Q: What does r²SCAN+rVV10 give for La2H5 (R-3m)?
A: The volume is 13 Å³/atom.

Q: What does r²SCAN+D4 give for GaGe3As (R-3m)?
A: The volume is 23 Å³/atom.

Task: estimate the r²SCAN+rVV10 result for Sr3Ge2O4Te3 (R3m).
Answer: volume 23 Å³/atom

Task: estimate the r²SCAN result for ThPo2O6 (Immm).
Answer: volume 14 Å³/atom

Q: What does r²SCAN give for Cr3Si-type Nb3Si?
A: The volume is 17 Å³/atom.
In the lab, Nb3Si (Pm-3m) shows a volume of 18.79 Å³/atom (diffraction).

Q: What does r²SCAN+rVV10 give for NbO2(ClO2) (Cc)?
A: The volume is 15 Å³/atom.

Task: estimate the r²SCAN result for YBiO2Te (I4mm).
Answer: volume 20 Å³/atom

Q: What does r²SCAN give for LuNbFeRu (F-43m)?
A: The volume is 16 Å³/atom.

Task: estimate the r²SCAN+rVV10 result for double perovskite cesium sodium yttrium chloride.
Answer: volume 30 Å³/atom
As measured, it has a volume of 30.97 Å³/atom (diffraction).

Task: estimate the PBE result for YbMgGaH (P4/nmm).
Answer: volume 18 Å³/atom

Task: estimate the HSE06 result for BaLa2O4 (Pnma).
Answer: volume 18 Å³/atom

Task: estimate the r²SCAN result for Li3RhB2C2 (R-3m).
Answer: volume 9 Å³/atom